Within optB88-vdW, RuSn₂ (I4/mcm) ((100) plane strained biaxially by -0.8%) is found to have an electronic density of states near the Fermi level (within about 0.2 eV) of 0.663 states/eV per atom.
CdZn₅S₄Te₂ (Cm) was studied in Stillinger-Weber (force field), where its V/N equals 24 Å^3/atom.
rock-salt HfN was studied in DFT-r2SCAN, where its electronic density of states near the Fermi level (within about 0.2 eV) equals 0.296 states/eV per atom, its Fermi velocity averaged over the Fermi surface equals 11.15 10⁵ m/s, its direction-averaged ωp equals 9.360 eV and its ρ0λ averaged over transport directions equals 6.508 10⁻¹⁶ Ω m². In experiments on HfN (Fm-3m), the plasma energy is 8.01 eV (film, 295 K, Drude-Lorentz fit to published optical spectra).
Within optB86b-vdW+SOC, FeGa2 (Pmmm) is found to have a total magnetic moment per atom of 0.0 μB per atom.
Cd₃ZnS₂Te₂ (P3m1) (1.5 GPa) was studied in DFT-PBEsol (remark: without LO-TO splitting), where its highest optical phonon frequency at Γ equals 313 cm-1.
Within DFT (LDA), Sn₂SiN₄ (P2₁/m) (remark: doubtful: it includes the strain energy of another functional's geometry) is found to have a ΔEf of -0.4 eV/atom.
Within DFT (LDA), ordered Ga₀.₈Al₀.₂P (R3m) (remark: doubtful: it includes the strain energy of another functional's geometry) is found to have a ΔEf of -0.4 eV/atom.
Nb₃Co₂Al₃ (P6̄2m) was studied in DFT (LDA), where its electronic density of states near the Fermi level (within about 0.2 eV) equals 1.057 states/eV per atom and its maximum spin magnetic moment on a single atom equals 0.000 μB.